Computed values

Hf₄C₃ (Pm3̄m) by r2SCAN meta-GGA -> density 12.62 g/cm³, energy above competing phases 132 meV/atom, cohesive energy 7.75 eV/atom, states at Fermi level 0.20 per eV per atom
TlIr₂As₂ (I4/mmm) by r2SCAN meta-GGA -> density 11.35 g/cm³, cohesive energy 4.66 eV/atom, states at Fermi level 0.197 per eV per atom
Cu9O8(O2) (P-1), (100) surface by r2SCAN+U+rVV10 -> surface energy 0.48 J/m2
H₂BPO₅ (012) (P1) by r2SCAN+D4 -> surface energy 0.64 J/m2
Sc₈PtMgTe₈ (21̄1̄6) (R3̄) by RPBE -> adsorption energy of H by RPBE -0.43 eV
ScNiPd4Pt8 (P-1) by r2SCAN meta-GGA -> largest atomic moment 1.21 μB, magnetisation 0.16 T, size of the spin polarisation at Fermi level 16 %, lead of parallel spins over the best other order 22 meV per magnetic atom
monoclinic Al₂Y₄O₉ by HSEsol -> volume 13.2 Å³/atom [lab value: volume 13.60 Å³/atom (293 K, diffraction)]
MoNbTe₃I (Pmmn) by r2SCAN+rVV10 -> formation energy -0.43 eV/atom
In₃Cd₁₅Zr₃₆N₁₉ (P6̄m2), neutral point defect Vac_{N} by r2SCAN meta-GGA -> change of the net moment by a vacancy 0.00 μB
Mg₄As₂Te (P6₃/mmc) by r2SCAN meta-GGA -> density 3.92 g/cm³, energy above competing phases 40 meV/atom, cohesive energy 2.95 eV/atom
HfTiW4 (F-43m) by r2SCAN meta-GGA -> bulk modulus 229 GPa
Na₄SiO₄ (P4̄2₁c) by r2SCAN meta-GGA -> shear modulus 22 GPa, Young's modulus 56 GPa
Mg2Be6Te7Se (P-4m2) by r2SCAN+rVV10 -> shear modulus 32 GPa, Young's modulus 80 GPa
NaTi5O4 (R3m) by r2SCAN+rVV10 -> volume 11.4 Å³/atom
RhCdO₃ (0001) (R3̄), slab: large by r2SCAN meta-GGA -> adsorption energy of H by r2SCAN -1.10 eV, adsorption energy of OH by r2SCAN 1.05 eV, adsorption energy of H less that of OH by r2SCAN -2.15 eV
Si2(CN2)N2 (Aea2), (100) surface by r2SCAN+rVV10 -> surface energy 1.50 J/m2